Calculated properties

La2RuFeSi4 in Amm2, #38 / DFT (PBEsol) / D(E) averaged from about 0.2 eV below to about 0.2 eV above EF: 0.565 states/eV per atom
NdAuAl in P-62m, on the lattice of NdCuAl / DFT (PBEsol) (remark: doubtful) / D(E) averaged from about 0.2 eV below to about 0.2 eV above EF: 1.860 states/eV per atom
Pd6AuPt in P4/mmm / WC / D(E) averaged from about 0.2 eV below to about 0.2 eV above EF: 1.871 states/eV per atom
TiNb5Ga2C2 in Amm2, on the lattice of Zr5TiGa2C2 / DFT (PBEsol) / D(E) averaged from about 0.2 eV below to about 0.2 eV above EF: 0.549 states/eV per atom / Hill-averaged shear modulus GH: 61.87 GPa / modulus of elasticity (Hill average): 144.7 GPa / Voigt-Reuss-Hill Poisson ratio ν_VRH: 0.169 / longitudinal sound speed in the polycrystalline material: 4.820 km/s / transverse acoustic velocity vT in polycrystalline form: 3.041 km/s
La2PBr2 in P-3m1, #164 / HSE06+D3(BJ) / D(E) averaged from about 0.2 eV below to about 0.2 eV above EF: 0.269 states/eV per atom
SrLaGa8 in C2/m, #12, (001) biaxial strain, ε = +1% / DFT (r2SCAN) / D(E) averaged from about 0.2 eV below to about 0.2 eV above EF: 0.276 states/eV per atom
AgCuPS4 in I-4, #82, (001) biaxial strain, ε = +0.75% / DFT-LDA (remark: doubtful: the average over energy may be far from the value at the Fermi level itself, and can even change the other way) / D(E) averaged from about 0.2 eV below to about 0.2 eV above EF: 0.605 states/eV per atom
Rh3Zn in Imm2, +1.5% biaxial strain in the (100) plane, other dimensions held / DFT (PBEsol) / D(E) averaged from about 0.2 eV below to about 0.2 eV above EF: 0.740 states/eV per atom / mean Fermi velocity ⟨vF⟩: 3.969 10⁵ m/s / energy difference ΔE with respect to the unstrained lattice: 9.977 meV per atom / avg. in-plane stress (+ = tension): 8.051 GPa
BaLuCuFeO5 in P4mm, +0.75% uniaxial strain along [110] / DFT (PBEsol) (remark: not the ground state) / D(E) averaged from about 0.2 eV below to about 0.2 eV above EF: 0.256 states/eV per atom / spin polarisation in the vicinity of the Fermi level: -10.10 % / largest local spin magnetic moment μ_spin: 3.409 μB / energy difference ΔE with respect to the unstrained lattice: 0.592 meV per atom / uniaxial tensile stress (negative in compression): 2.089 GPa
MoIr2 in P6/mmm, #191 / rMGGAC / D(E) averaged from about 0.2 eV below to about 0.2 eV above EF: 0.991 states/eV per atom / mean Fermi velocity ⟨vF⟩: 5.084 10⁵ m/s
Hf2TaV3C4 in P-3m1, #164 / optB88-vdW+SOC / D(E) averaged from about 0.2 eV below to about 0.2 eV above EF: 0.510 states/eV per atom / largest local spin magnetic moment μ_spin: 0.811 μB / max. abs. orbital moment on a single atom: 0.003 μB
Mn3Ge in Pm-3n, #223, in the Mo3Ge lattice / PBEsol+SOC / D(E) averaged from about 0.2 eV below to about 0.2 eV above EF: 1.263 states/eV per atom / largest local spin magnetic moment μ_spin: 3.176 μB / max. abs. orbital moment on a single atom: 0.007 μB; vs expt.: Mn3Ge (P63/mmc): ordered moment 2.2 μB (for Mn, give or take 0.1, at 10 K, by polarised neutron diffraction, on a single crystal)
ErTiSi in P4/nmm, #129, (110) biaxial strain, ε = +1.6% / DFT (r2SCAN) (remark: doubtful: the cells may be in different spin or electronic states, so their differences needn't come from the stated change) / D(E) averaged from about 0.2 eV below to about 0.2 eV above EF: 1.366 states/eV per atom / spin polarisation in the vicinity of the Fermi level: -38.03 % / largest local spin magnetic moment μ_spin: 3.009 μB / energy difference ΔE with respect to the unstrained lattice: -117.5 meV per atom / avg. in-plane stress (+ = tension): 4.689 GPa; vs expt.: unstrained ErTiSi (P4/nmm): ordered moment 8.4 μB (for Er, 2 K, neutron powder diffraction)
VMoSi3C5 in P3m1, #156 / DFT (r2SCAN) / D(E) averaged from about 0.2 eV below to about 0.2 eV above EF: 0.273 states/eV per atom
HfFePd6 in P4/mmm, #123 / r2SCAN+rVV10 / D(E) averaged from about 0.2 eV below to about 0.2 eV above EF: 0.363 states/eV per atom / spin polarisation in the vicinity of the Fermi level: -13.53 % / largest local spin magnetic moment μ_spin: 3.683 μB / atomic orbital magnetic moment (most magnetic element): 0.051 μB
ZrAl3-type Pd3In in I4/mmm / DFT-LDA (remark: doubtful: the average over energy may be far from the value at the Fermi level itself, and can even change the other way) / D(E) averaged from about 0.2 eV below to about 0.2 eV above EF: 0.443 states/eV per atom